At the PBE+D3(BJ) level, WMoS4 (P-6m2) (+2% biaxial strain in the (0001) plane) shows an average volume per atom of 18 Å^3/atom. At the PBE level, trigonal Cd1 S2 Zn1 (P3m1, trigonal) (biaxially strained by -1.2% in the (0001) plane) shows an average volume per atom of 23 Å^3/atom. According to PET-MAD-S 1.6 (machine-learned potential), tetragonal S1 Sn2 Te1 (P4/nmm, tetragonal) (at a pressure of 3 GPa) has an average volume per atom of 27 Å^3/atom. According to rev-vdW-DF2, tetragonal S3 W1 (P4/nmm, tetragonal) has an average volume per atom of 29 Å^3/atom. Experiment gives CuI (F-43m) a volume of 29.08 Å³/atom (diffraction). According to SevenNet-0+D3(BJ) (machine-learned potential), gamma-CuI (F-43m) has an average volume per atom of 26 Å^3/atom. According to PBE, Ge3C (P3m1) has an average volume per atom of 18 Å^3/atom. At the PBE+D3(BJ) level, trigonal Ga4 S1 Se2 Te1 (P3m1, trigonal) shows an average volume per atom of 25 Å^3/atom. At the RPBE level, Ni2Pt2GeSi3 (Pm) (+1.6% uniaxial strain along [010]) shows an average volume per atom of 15 Å^3/atom. According to SevenNet-0 (machine-learned potential), CrHfC2 (R-3m) has an average volume per atom of 10 Å^3/atom. At the PET-OMAD-S (machine-learned potential) level, rhombohedral Be1 Hg3 Mg3 S7 (R3m, rhombohedral) (biaxially strained by +1% in the (0001) plane) shows an average volume per atom of 23 Å^3/atom. According to PET-OMat-S (machine-learned potential), AuCu4In3 (P-6m2) has an average volume per atom of 18 Å^3/atom. At the PET-OMat-S (machine-learned potential) level, LaLuAl2O6 (R32) shows an average volume per atom of 11 Å^3/atom. According to r²SCAN, tetragonal Cl2 Cs1 I1 Pb1 (P4/mmm, tetragonal) has an average volume per atom of 41 Å^3/atom. According to rev-vdW-DF2, hexagonal Mo1 Te4 Ti1 (P-6m2, hexagonal) has an average volume per atom of 26 Å^3/atom. At the PBE level, rhombohedral Al1 As2 In4 N3 (R3m, rhombohedral) shows an average volume per atom of 19 Å^3/atom. According to PBE+D3(BJ), orthorhombic S2 Si1 Ti1 (Pmm2, orthorhombic) (+1% strain applied along the [100] axis) has an average volume per atom of 17 Å^3/atom. At the PET-OMat-S (machine-learned potential) level, tetragonal Fe3 Mn1 Ni3 Pd1 (P4mm, tetragonal) (+0.5% strain applied along the [110] axis) shows an average volume per atom of 12 Å^3/atom. As measured, unstrained Se (P3221) has a volume of 27.10 Å³/atom (diffraction). At the r2SCAN+D3(BJ) level, trigonal Se (P3121, trigonal) (-2% strain applied along the [11-20] axis) (remark: doubtful: it relaxed to a cell whose proportions differ from the given one's by over 8%) shows an average volume per atom of 27 Å^3/atom. At the PET-OMAD-S (machine-learned potential) level, trigonal P1 Sn1 (P-3m1, trigonal) shows an average volume per atom of 25 Å^3/atom. At the PBE level, rhombohedral Ca1 Ni3 Si7 (R-3c, rhombohedral) shows an average volume per atom of 14 Å^3/atom. In the lab, unstrained Sn3PO4F3 (R3) shows a volume of 17.34 Å³/atom (diffraction). At the MACE-MPA-0 (machine-learned potential) level, Sn3PO4F3 (R3) (-0.8% uniaxial strain along [1-100]) shows an average volume per atom of 19 Å^3/atom. According to PET-OMAD-S (machine-learned potential), orthorhombic Ag1 Cu3 O2 (Cmce, orthorhombic) (biaxially strained by +2% in the (001) plane) has an average volume per atom of 14 Å^3/atom. At the rigid-ion Morse (force field) level, orthorhombic O8 Ti3 Zr1 (C222, orthorhombic) (+2% strain applied along the [001] axis) shows an average volume per atom of 12 Å^3/atom. At the PET-MAD-S 1.6+D3(BJ) (machine-learned potential) level, SnSiO4 (P21/c) shows an average volume per atom of 10 Å^3/atom.